Calculated properties

Crystal	Space group	Theory	Remark	top zone-centre optical mode [cm^-1]	lab value
PaSbO₅	C2/c	HSE06	without LO-TO splitting	853	-
MnWO₄	P2/c	r2SCAN+U+rVV10	without LO-TO splitting	873	highest zone-centre phonon 885 cm⁻¹ (Raman scattering)
Gd₃CuO₆	P1̄	r2SCAN+U	without LO-TO splitting	629	-
pyrochlore Cd₂Nb₂O₇	-	HSE06	without LO-TO splitting	906	-
CaTeO₄	Pbcn	r2SCANh	without LO-TO splitting	817	-
Ba₃Al₃N₅	P1̄	r2SCAN	without LO-TO splitting	742	-
Cu₂Ga₂Se₃S	C2	r2SCAN	without LO-TO splitting	327	-
ZrSn(BO3)2	R-3	r2SCANh	without LO-TO splitting	1252	-
γ-CoV₂O₆	-	r2SCAN+U	without LO-TO splitting	991	-
Lu4As2O9	P1	r2SCANh	without LO-TO splitting	771	-
Zr₃GeO₈	I4̄2m	PBE0	without LO-TO splitting	779	-
CsHg₂I₅	P2₁/m	r2SCAN+rVV10	without LO-TO splitting	201	-
kesterite Ag₂ZnGeS₄	I4̄	HSEsol	without LO-TO splitting	392	-
LaBiF₆	Amm2	r2SCAN	without LO-TO splitting	438	-
orthorhombic CaZrO₃	-	PBE0	without LO-TO splitting	783	-
Sr₃Ga₂O₆	Cmce	r2SCAN	without LO-TO splitting	772	-
InPS₄	I4̄	HSE06	without LO-TO splitting	564	-
K₂Sb₄S₇	C2/c	r2SCAN+rVV10	without LO-TO splitting	342	-
K₃ScSi₂O₇	P6₃/mmc	PBE0	without LO-TO splitting	1091	-
Ba₂V₃O₉	P2₁	r2SCAN+U	without LO-TO splitting	935	-
Ra₂MgO₃	Immm	r2SCAN+rVV10	without LO-TO splitting	464	-
PbVO3	P4mm	r2SCAN	without LO-TO splitting	892	highest zone-centre phonon 874 cm⁻¹ (single crystal, polarized Raman at room temperature)
MgGa2SnN4	Pmn21	r2SCAN	without LO-TO splitting	692	-
Rb₃YF₆	P2₁/c	r2SCAN0	without LO-TO splitting	469	-
Bi₁₂TiO₂₀	I23	r2SCANh	without LO-TO splitting	733	-
In₂BP₃O₁₂	P6₃/m	r2SCANh	without LO-TO splitting	1408	-
CuZn₂AlTe₄	I4̄2m	r2SCANh	without LO-TO splitting	309	-
1:2 ordered perovskite Ba₃CaNb₂O₉	-	r2SCANh	without LO-TO splitting	833	highest zone-centre phonon 820.5 cm⁻¹ (powder, 295 K, Raman)
Rh₂O₃	R3̄c	PBEsol	without LO-TO splitting	625	-
tetragonal zircon BiVO₄	-	HSE06	without LO-TO splitting	904	highest zone-centre phonon 858 cm⁻¹ (Raman)
KNaMg2Si4O10F2	C2/m	PBEsol	without LO-TO splitting	1118	-
LaGeBO₅ stillwellite	P3₁	r2SCAN	without LO-TO splitting	1101	-